DFT results

Formula; Symmetry; System; Theory; Remark; Result; observed
LiHg3; P63/mmc; neutral Hg-on-Li antisite, 24-atom cell, Hg-rich; PBEsol; -; ΔEf 0.2 eV; -
orthorhombic SiTi; Cmmm, orthorhombic; (100) surface plane, slab thickness = 7.2 Å; LDA; doubtful: it includes the strain energy of another functional's geometry; specific surface energy 1.9 J/m²; -
fcc In; -; -; optB86b-vdW; -; density of states within about 0.4 eV of the Fermi energy 0.446 states/eV per atom; -
orthorhombic AuPdSn8; C222, orthorhombic; (100) surface plane, slab thickness = 6.6 Å; LDA; -; WF 4.1 eV; -
trigonal HfO2; P-3m1, trigonal; two-dimensional crystal, 3 layers thick; LDA; -; EA 3.5 eV; HfO2 (phase not stated): electron affinity = 2.5 eV
monoclinic AlGaSb2; C2/m, monoclinic; neutral Ga on the Sb site, 32 atoms/cell; r2SCAN; -; "average outward relaxation of the first-neighbor shell around the defect -0.169 angstrom; maximum atomic displacement in the host lattice 0.327 angstrom"; -
tetragonal AgAuCu2Sn2; I4mm, tetragonal; (100) surface plane, slab thickness = 8.2 Å; PBE+D3(BJ); -; WF 4.3 eV; -
monoclinic NbO8TaY2; C2, monoclinic; Lu replacing Y (site 1 of 2), substituted fraction x = 1/4; PBE; -; "a 7.047 angstrom; b-axis length 11.03 angstrom; c lattice constant 5.094 angstrom; average distance from the dopant site to its 8 nearest neighbors 2.335 angstrom; ΔV_atom/V_atom -1.181 %"; -
monoclinic SSe3Sn2; Cm, monoclinic; two-dimensional crystal, 3 layers thick; HSE06@PBE; -; calculated Eg (direct) 1.462 eV; -
orthorhombic O3TlV; Pbcm, orthorhombic; (010) surface plane, slab thickness = 16.4 Å; AM05; doubtful: it includes the strain energy of another functional's geometry; specific surface energy 0.2 J/m²; -
trigonal Cd2MgSeTe2; P3m1, trigonal; Bi replacing Se, substituted fraction x = 1/4; PBE+D3; -; "calculated largest gap near EF 0.201 eV; calculated E_gap (HOMO-LUMO) 0.000 eV"; -
Ni; Fm-3m; -; PBEsol; -; magnetization M 0.6 Bohr magnetons per atom; saturation moment per atom = 0.62 μB (experimental value quoted from the CRC Handbook)
InAlPSb; P3m1; Cd substituting for In, 1 in 9; r2SCAN; -; "a 4.183 angstrom; c lattice constant 7.129 angstrom; average distance from the dopant site to its 4 nearest neighbors 2.678 angstrom; ΔV_atom/V_atom -0.923 %"; -
rhombohedral CrKS2; R-3m, rhombohedral; Sr replacing K, substituted fraction x = 1/7; LDA+U; -; "total spin moment per cell 22 Bohr magnetons; highest spin moment of any atom 3.314 Bohr magnetons"; -
monoclinic MoSi6W2; C2/m, monoclinic; (100) surface plane, slab thickness = 5.9 Å; LDA; -; WF 5.0 eV; -
orthorhombic AlAs2In2Sb; Imm2, orthorhombic; (010) surface plane, slab thickness = 8.6 Å; PBE; -; EA 3.7 eV; -
hexagonal AlCCrNb; P-6m2, hexagonal; -; PBEsol; -; density of states within about 0.2 eV of the Fermi energy 0.654 states/eV per atom; -
monoclinic GeSi7Ti4; C2, monoclinic; Zr replacing Ti (site 2 of 3), substituted fraction x = 1/8; WC; -; density of states within about 0.4 eV of the Fermi energy 0.361 states/eV per atom; -
R8 Ge; -; (11-20) surface plane, H-terminated 17.3 Å slab; PBE; -; valence band maximum below the vacuum level 4.0 eV; -
rhombohedral In2SeTe; R3m, rhombohedral; two-dimensional crystal, 2 layers thick; PBE+D3(BJ); -; cleavage energy 0.3 J/m²; -
rhombohedral BiSbSe2Te; R3m, rhombohedral; two-dimensional crystal, 2 layers thick; PBEsol; -; valence band maximum below the vacuum level 5.3 eV; -
monoclinic HfS2Se2Sn; Pm, monoclinic; neutral Se on the Sn site, 24-atom supercell, elemental reference states; PET-OMAD-S+D3(BJ) (machine-learned potential); -; ΔEf 1.5 eV; -
clinopyroxene CaCoO6Si2; -; -; PBEsol; -; "a 9.871 angstrom; b-axis length 8.839 angstrom; c lattice constant 5.187 angstrom"; a = 9.806, b = 8.952, c = 5.245 Å (powder X-ray diffraction, on the paper's own axes)
Ge2ZrTiO6; I4mm; -; PBE; -; hole effective mass (harmonic mean over directions) 0.734 m₀; -